First-principles data

Bi₃SeTe₂ (space group P3m1), Vac_Bi⁰ defect (site 4 of 6), cell size N_atoms = 36 / PBEsol+D3 / calculated largest gap near E_F 0.296 eV / calculated gap between the highest occupied and lowest unoccupied levels 0.000 eV
Ge₂Si (space group Pm), Oᵢ⁰ defect, cell size N_atoms = 24 / GFN1-xTB (tight binding) / calculated largest gap near E_F 0.335 eV / calculated gap between the highest occupied and lowest unoccupied levels 0.335 eV
vacancy-ordered double perovskite Rb2SnCl6 (space group Fm-3m), Bi substituting for Sn, 1 in 4 / GGA-PBEsol / calculated largest gap near E_F 1.959 eV / calculated gap between the highest occupied and lowest unoccupied levels 0.064 eV [observed: undoped Rb2SnCl6 (Fm-3m): optical gap 4.42 eV (powder, diffuse reflectance)]
In₂SeTe (space group R3m) / HSE06@PBE / calculated largest gap near E_F 0.586 eV / calculated gap between the highest occupied and lowest unoccupied levels 0.586 eV
Al₅GaP₆ (space group Pm), As_P defect (site 6 of 6), 1 of 12 replaced / HSE06@PBE / calculated largest gap near E_F 2.208 eV / calculated gap between the highest occupied and lowest unoccupied levels 2.208 eV
CaMn2O4 (space group Fddd), Ge substituting for Mn, 1 in 8 / WC / calculated largest gap near E_F 0.460 eV / calculated gap between the highest occupied and lowest unoccupied levels 0.446 eV
zinc orthosilicate phase II, Vac_Zn⁰ defect, cell size N_atoms = 28 / r2SCAN+rVV10 / calculated largest gap near E_F 3.461 eV / calculated gap between the highest occupied and lowest unoccupied levels 0.000 eV [observed: undoped Zn2SiO4 (willemite, R-3): band gap 5.4 eV]
Al₄InP₅ (space group Cm) / GGA-PBE / calculated largest gap near E_F 1.171 eV / calculated gap between the highest occupied and lowest unoccupied levels 1.171 eV